First-principles data

Ni2 Pt12 Ru1 (I4/m)
functional: SevenNet-0 (machine-learned potential)
E_f: 0.0 eV atom⁻¹

Pb2MgZnSe4 (Pmmm)
functional: BLYP
remark: doubtful: it includes the strain energy of another functional's geometry
E_f: -0.6 eV atom⁻¹

Au1 In3 Ni1 (P2/m)
functional: r²SCAN
E_f: -0.2 eV atom⁻¹

ordered WPtS1.5Se2.5 (Pm)
functional: TM
remark: doubtful: it includes the strain energy of another functional's geometry
E_f: -0.4 eV atom⁻¹

Cr2 Mn1 V5 (I4/mmm)
functional: r²SCAN
remark: doubtful: a missing or small moment may come from starting with too little spin, or none
E_f: 0.0 eV atom⁻¹

Co1 Fe1 In1 (P3m1)
functional: PET-OMat-S (machine-learned potential)
E_f: 0.2 eV atom⁻¹

Ni1 Os1 Pt6 (P4/mmm)
functional: MS0
remark: doubtful: it includes the strain energy of another functional's geometry
E_f: 0.0 eV atom⁻¹

Al1 Ta2 W1 (P4/mmm)
functional: r²SCAN
E_f: -0.2 eV atom⁻¹

Ag8CuBi3 (P3m1)
functional: r2SCAN+SOC
E_f: 0.2 eV atom⁻¹

La1 P2 Ti1 (R-3m)
functional: PET-MAD-S 1.6 (machine-learned potential)
E_f: -1.4 eV atom⁻¹

Al1 Co8 Ir4 Ta1 Ti2 (Fmm2)
functional: GGA-PBEsol
E_f: -0.4 eV atom⁻¹

B1 Cd1 Li1 N2 (I-4m2)
functional: LDA
E_f: -0.7 eV atom⁻¹

monoclinic KO3Cl (P2_1/m)
functional: LDA
remark: doubtful: it includes the strain energy of another functional's geometry
E_f: -1.0 eV atom⁻¹
experiment: formation enthalpy -397.73 kJ/mol (298.15 K)

Ge4 Ru7 (Imm2)
functional: MACE-MPA-0 (machine-learned potential)
E_f: 0.0 eV atom⁻¹

Co3 Mn1 Sc2 (P-3m1)
functional: mBEEF
remark: doubtful: it includes the strain energy of another functional's geometry
E_f: -0.3 eV atom⁻¹

Ga1 Ge2 Ni8 (Immm)
functional: PET-OMat-S (machine-learned potential)
E_f: -0.2 eV atom⁻¹

Al2 Ca1 S4 (I4/m)
functional: r²SCAN
E_f: -1.6 eV atom⁻¹

AuCuAs2O2Se2 (P-4m2)
functional: HSE
remark: doubtful: it includes the strain energy of another functional's geometry
E_f: -0.2 eV atom⁻¹

Al1 N2 Ti1 (R-3m)
functional: MACE-MPA-0 (machine-learned potential)
E_f: -1.4 eV atom⁻¹

triclinic WO3 (P-1)
functional: r²SCAN
remark: doubtful: it includes the strain energy of another functional's geometry
E_f: -2.3 eV atom⁻¹
experiment: formation enthalpy -843 kJ/mol, or -2.18 eV/atom (triclinic)

Ag2 B1 (P6_3/mmc)
functional: r2SCAN-L
E_f: 0.8 eV atom⁻¹

ordered Hf0.5Zr0.5TiCN (C2/m)
functional: r²SCAN
E_f: -1.5 eV atom⁻¹

ferroelectric LiTaO3
functional: r²SCAN
E_f: -3.0 eV atom⁻¹
experiment: formation enthalpy -1416 kJ/mol (rhombohedral, powder, 298 K, oxide melt solution calorimetry with thermochemical cycle)

Ag1 Y4 Zn1 (P4/mmm)
functional: AM05
remark: doubtful: it includes the strain energy of another functional's geometry
E_f: -0.2 eV atom⁻¹

Pb3 Te4 (R-3m)
functional: rev-vdW-DF2
E_f: -0.2 eV atom⁻¹

CuCNSe (P63mc)
functional: r²SCAN
E_f: 0.2 eV atom⁻¹

K1 S1 (P6_3/mmc), starting from the NiAs-type structure
functional: GGA-PBEsol
E_f: -0.4 eV atom⁻¹
experiment: K1 S1 (P-62m): formation enthalpy -1.12 eV/atom (powder, 298.15 K, National Bureau of Standards selected value from evaluated thermochemical measurements)

Cu1 Mo1 Pd2 (I4/mmm)
functional: RPA@r2SCAN
E_f: 0.0 eV atom⁻¹

Pt1 Se1 Te1 (Pmn2_1)
functional: SCAN+rVV10
E_f: -0.3 eV atom⁻¹

Co1 Fe1 Ge1 Ti1 (F-43m)
functional: r2SCAN+rVV10
E_f: -0.4 eV atom⁻¹

Be2Ge2P3As (C2)
functional: LDA
E_f: -0.3 eV atom⁻¹

In1 Pb1 Pt1 (P4/nmm)
functional: r²SCAN
E_f: -0.4 eV atom⁻¹